First-principles data

In2GaAlSb4 (space group Pmm2), +1.5% strain applied along the [010] axis; r2SCAN; unit cell dimension a 4.490 angstrom; b lattice parameter 9.119 angstrom; lattice constant c 6.315 angstrom; D_calc 5.224 g/cm^3; ⟨d_NN⟩ 2.725 angstrom; shortest Al nearest-neighbour distance 2.693 angstrom
Sc2InN3 (space group P4/mmm), +1.5% strain applied along the [001] axis; r2SCAN; atomic volume 11.9 A^3/atom
Al4TeSe2S, sheet; PBE (remark: doubtful); IP 5.47 eV
Cd2Zn3S3Se2 (space group R3m), +1.6% biaxial strain in the (0001) plane, other dimensions held; LDA; ⟨d_NN⟩ 2.421 angstrom; shortest Zn nearest-neighbour distance 2.302 angstrom; largest Zn–ligand distance in the first coordination shell 2.449 angstrom
Co2PdNi3 (space group P3m1); EAM (force field); lowest Γ-point phonon frequency excluding acoustic modes (imaginary reported as negative) 58.12 cm^-1
InN (space group F-43m), biaxial ε_∥ = -1%, (001) plane; GFN1-xTB (tight binding); E_strained − E_unstrained 1.155 meV per atom; mean in-plane stress σ_∥ (positive = tensile) -1.071 GPa
YSc2N3 (space group C2/m), +1% biaxial (100) strain at constant perpendicular cell length; PBE; ⟨d_NN⟩ 2.306 angstrom; shortest Sc nearest-neighbour distance 2.291 angstrom; largest Sc–ligand distance in the first coordination shell 2.350 angstrom
3R-MoS2 (space group R3m), biaxial ε_∥ = -1.5%, (0001) plane; LDA; E_strained − E_unstrained 7.301 meV per atom; mean in-plane stress σ_∥ (positive = tensile) -4.729 GPa
TlAlAs2 (space group P4/mmm); PET-MAD-S 1.6 (machine-learned potential) (remark: without LO-TO splitting); highest phonon wavenumber at q = 0 (without LO–TO splitting) 249 cm^-1
Sc5Al2N7 (space group R-3m), +2% uniaxial strain along [0001], other dimensions held; PBE; calculated E_g^dir 1.231 eV
HfGeO4 (space group Cmmm), [001]–[100] shear strain: +5.4%; PBEsol; calculated E_g^dir 1.466 eV
Ti4CN (space group I-4m2); rev-vdW-DF2; calculated VBM–CBM gap 0.00 eV
Ga8P5As2Sb (space group R3m); PW91; atomic volume 23.0 A^3/atom
novgorodovaite (CaCH2O3Cl); PET-OMat-S+D3(BJ) (machine-learned potential); atomic volume 11.8 A^3/atom; vs expt.: volume 11.88 Å³/atom (diffraction)
TiO2 (space group P3221), +1.6% biaxial (0001) strain at constant perpendicular cell length; PBE+D2; E_strained − E_unstrained 4.379 meV per atom; mean in-plane stress σ_∥ (positive = tensile) 2.466 GPa
Mn3Pt3SbP2 (space group P-6); r2SCAN (remark: doubtful: it includes the strain energy of another functional's geometry); formation energy from the elements -0.43 eV/atom
MgZn4O5 (space group I-4m2), at 5 GPa; r2SCAN; effective mass of electrons 0.24 m_e
Na3Li2CoO4 (space group Pmn21); PBE+U; atomic volume 12.0 A^3/atom
SiGe (space group I-4m2); LDA (VWN); near-Fermi-level density of states (DOS, window half-width ≈ 0.2 eV) 0.365 states/eV per atom; avg. Fermi velocity v_F 13.13 10⁵ m/s
RuPdAl2 (space group P4/mmm); LDA; atomic volume 13.3 A^3/atom
Ti6ZnSn (space group P-6m2), biaxial ε_∥ = -0.5%, (11-20) plane; PET-OMAD-S (machine-learned potential); atomic volume 16.5 A^3/atom
Ti2InC MAX phase, biaxial ε_∥ = -1.5%, (11-20) plane; PBEsol; out-of-plane strain normal to (11-20) 0.703 %
In2SeS, 2D slab; optB88-vdW (remark: doubtful); IP 6.21 eV
Sc3AlIn2N6 (space group C2/m); PET-OMAD-S (machine-learned potential); atomic volume 11.2 A^3/atom